r2SCAN run on PbZnSe₂ (#166) (remark: doubtful: it includes the strain energy of another functional's geometry) finished: heat of formation = -0.57 eV/atom
SCAN run on ThPtSn (#216) finished: average electron effective mass = 0.07 m₀
LDA run on zirconium nitride bromide (#65), at 6 GPa finished: DOS within ~0.2 eV of E_F = 0.254 states/eV per atom
PBE run on Li₂TaAsO₆ (#148) finished: lowest optical-branch frequency at the BZ center (negative for an imaginary mode) = 66.83 1/cm
PBE+D3(BJ) run on WMoS₄ (#187) finished: V/N = 17.3 Å^3/atom
AM05 run on LaOs4Bi12 (Im-3) finished: DOS within ~0.4 eV of E_F = 0.415 states/eV per atom
PET-OMat-S (machine-learned potential) run on TiCoNiAl (#99) (remark: without LO-TO splitting) finished: ω_max(Γ) = 363 1/cm
r2SCAN run on Cu₄Ag₂GaSn (#38), +2% biaxial strain in the (010) plane finished: DOS within ~0.2 eV of E_F = 0.261 states/eV per atom, total energy per atom referenced to zero strain = 2.537 meV per atom, average in-plane stress (tensile positive) = 1.100 GPa
PBEsol run on MnP-type palladium monogermanide finished: crystal density = 9.386 g/cm^3, nearest-neighbor distance averaged over all atoms = 2.483 Å, lattice parameter along the a axis = 5.709 Å, b lattice parameter = 3.581 Å, c lattice constant = 6.198 Å, ⟨d_NN⟩ (Pd site, 10-fold coordination) = 2.720 Å [experiment: a = 5.782, b = 3.481, c = 6.259 Å (on the paper's own axes)]
PBEsol run on WReS₂Se₂, 2D sheet finished: heat of formation = -0.47 eV/atom
PBEsol run on PVO₃ (#99), at 5 GPa finished: DOS within ~0.2 eV of E_F = 0.393 states/eV per atom, degree of spin polarisation around E_F = 44.46 %, maximum spin magnetic moment on a single atom = 1.118 Bohr magnetons
PBE+D3 run on cubic K2SiF6 (Fm-3m), +1.6% uniaxial strain along [001] finished: total energy per atom referenced to zero strain = -0.144 meV per atom, σ (uniaxial, tension positive) = 0.368 GPa
PBE run on CuPbAlAs₂ (#47) finished: lattice parameter along the a axis = 3.611 Å, b lattice parameter = 5.150 Å, c lattice constant = 7.158 Å, crystal density = 5.583 g/cm^3, nearest-neighbor distance averaged over all atoms = 2.653 Å
HSE06 run on La2ScAlO6 (P4/mmm) finished: calculated VBM–CBM gap = 4.35 eV
PBE run on GeSn₃C₄ (#160), at 15 GPa finished: DOS within ~0.2 eV of E_F = 0.184 states/eV per atom
PBEsol run on GdCoAgB₂ (#119), at 8 GPa finished: lattice parameter along the a axis = 3.651 Å, c lattice constant = 8.989 Å, crystal density = 9.581 g/cm^3, nearest-neighbor distance averaged over all atoms = 2.158 Å, d_min(Ag–first shell) = 2.284 Å, largest Ag–ligand distance in the first coordination shell = 2.284 Å
PBE run on RbZn4As3 (P4/mmm), +1.5% biaxial strain in the (001) plane, other dimensions held (remark: without LO-TO splitting) finished: ω_max(Γ) = 210 1/cm
PBEsol run on TaSi2C3 (P3m1), -2.4% biaxial strain in the (0001) plane, other dimensions held finished: DOS within ~0.4 eV of E_F = 0.221 states/eV per atom, total energy per atom referenced to zero strain = 22.44 meV per atom, average in-plane stress (tensile positive) = -13.55 GPa
r2SCAN run on CsBi (#14), +4.5% shear strain between [001] and [010] (remark: doubtful: the cell may not be fully relaxed) finished: average electron effective mass = 0.55 m₀
PBE run on NbMoSe₂Te₂, 2D sheet (remark: doubtful) finished: electron work function = 4.96 eV
LDA run on BiFeO3 (R3c) finished: V/N = 10.9 Å^3/atom [experiment: volume = 12.46 Å³/atom (298 K, diffraction)]
EAM (force field) run on tetragonal zirconium trialuminide, at 4 GPa finished: V/N = 17.5 Å^3/atom [experiment: ZrAl3 (I4/mmm) at ambient pressure: volume = 17.28 Å³/atom (diffraction)]
r2SCAN+rVV10 run on Sb₂GaP₂As (#8) finished: calculated minimum direct band gap = 0.692 eV
GFN1-xTB (tight binding) run on SnSi₅ (#38) finished: lowest optical-branch frequency at the BZ center (negative for an imaginary mode) = 48.64 1/cm